Within SevenNet-l3i5 (machine-learned potential), Ta5W3 intermetallic (P4/mmm) is found to have a mean atomic volume of 17.4 Å³ per atom.
Within vdW-DF2, Cr5W2 intermetallic (I4/mmm) is found to have a density of states within about 0.2 eV of the Fermi energy of 0.802 states/eV per atom.
MgCdHg2Se4 (P4mm) was studied in BEEF-vdW, where its formation energy per atom equals -0.38 eV per atom.
the lanthanum titanium aluminum selenide La2TiAlSe6 (Fm-3m) was studied in DFT (PBEsol), where its calculated VBM–CBM gap equals 0.00 eV.
Within DFT (PBEsol), Zr2TiWSi4 (Pm) (+1.5% biaxial strain in the (001) plane) is found to have a calculated VBM–CBM gap of 0.00 eV.
Within DFT-LDA, the copper molybdenum chloride Cu2MoCl6 (R-3) (ε_biax = +0.75% in the (0001) plane) is found to have a net spin moment of 0.22 μB/atom.
the manganese molybdenum nitride Mn2MoN (P-6m2) was studied in HSE06 hybrid DFT, where its net spin moment equals 1.30 μB/atom.
the calcium tin zinc oxide CaSnZn2O4 (Pmm2) was studied in WC, where its CBM effective mass equals 0.57 m0.
Within LAK, iridium monophosphide (Pnma) is found to have a density of states within about 0.4 eV of the Fermi energy of 0.333 states/eV per atom.
Within HSE06 hybrid DFT, strontium molybdate(VI) (I4_1/amd) is found to have a bulk modulus K of 63 GPa. Measurements on SrMoO4 (I41/a) find a bulk modulus of 73 GPa (from elastic constants compiled in Landolt-Börnstein).
Within HSE06 hybrid DFT, the potassium scandium thallium bromide K2ScTlBr6 (R3) (at the lattice parameters of K2ScTlCl6) is found to have a calculated VBM–CBM gap of 3.94 eV.
Within r2SCAN meta-GGA, Co7RhNi2 intermetallic (P3m1) is found to have a formation energy per atom of 0.02 eV per atom.